Simulation summary

## C₆Cr₄MoNb (P-6m2)
PET-OMat-S (machine-learned potential) results
arithmetic mean of the Voigt and Reuss shear moduli: 230.6 GPa
Hill Young's modulus EH: 562.0 GPa
elastic stiffness coefficient c11: 581.1 GPa
elastic stiffness coefficient c12: 155.3 GPa
elastic stiffness coefficient c13: 199.6 GPa
elastic stiffness coefficient c33: 754.7 GPa

## AlGaIn₂P₄ (R3m)
rSCAN results
remark: doubtful: it includes the strain energy of another functional's geometry
formation enthalpy: -0.5 eV atom⁻¹

## A15 Nb₃Pb (Pm-3n)
LDA results
mean atomic volume: 18 Å³/atom
observed: volume = 18.30 Å³/atom (diffraction)

## ordered ZnSe₀.₅Te₀.₅ (R3m), +1.5% (0001) biaxial strain
PBEsol+D3(BJ) results
lowest optical-branch frequency at the BZ center (negative for an imaginary mode): 43.41 cm⁻¹

## PaOBr3 (C2/m), +2.4% shear strain between [100] and [010]
rVV10 results
remark: doubtful
directionally averaged hole effective mass (harmonic mean): 2.025 m_0

## Li2TaNbO6 (R3), +1% uniaxial strain along [0001]
PBEsol results
mean atomic volume: 11 Å³/atom

## rhombohedral lanthanum ferrite (R-3c)
PBEsol results
net spin moment: 0.0 μB per atom
observed: LaFeO3 (orthorhombic perovskite, Pnma): saturation moment per atom = 0.0088 μB (single crystal, in a saturating field, weak ferromagnetic moment of canted antiferromagnet, bulk)

## ReS₂Se₂V (P3m1), in the TaReS₂Se₂ lattice
TPSS results
net spin moment: 0.1 μB per atom

## AgLiSe (P4/nmm), +1% (001) biaxial strain
MACE-MPA-0 (machine-learned potential) results
total energy per atom referenced to zero strain: 0.856 meV atom⁻¹
avg. in-plane stress (+ = tension): 0.718 GPa

## La3FeAl2O9 (P4/mmm), at 8 GPa
PBE results
DOS near EF (about ±0.4 eV): 0.179 states/eV per atom
spin polarization ratio near the Fermi energy: -60.54 %

## vacancy-ordered double perovskite potassium hexabromostannate (Fm-3m)
GLLB-SC results
remark: doubtful
directionally averaged hole effective mass (harmonic mean): 1.258 m_0

## hexagonal lanthanum chloride, -2.4% (0001) biaxial strain
CHGNet 0.3.0 (machine-learned potential) results
total energy per atom referenced to zero strain: 2.843 meV atom⁻¹
avg. in-plane stress (+ = tension): -0.708 GPa

## Cs₂Hg₂S₅Sb₂Se (Cm)
LDA results
formation enthalpy: -0.6 eV atom⁻¹

## IrNbS (Pmn2₁)
PET-MAD-S 1.6+D3(BJ) (machine-learned potential) results
formation enthalpy: -0.5 eV atom⁻¹

## ordered Sb₂S₁.₅Te₁.₅ (C2/m), -1.5% (100) biaxial strain
PBE+D3(BJ) results
longest Sb bond length in the first coordination shell: 3.055 Å
relative change in the (100) interplanar spacing: 1.451 %

## CdHgSTe (P3m1), +0.5% uniaxial strain parallel to [0001]
PBE results
lowest optical-branch frequency at the BZ center (negative for an imaginary mode): 23.59 cm⁻¹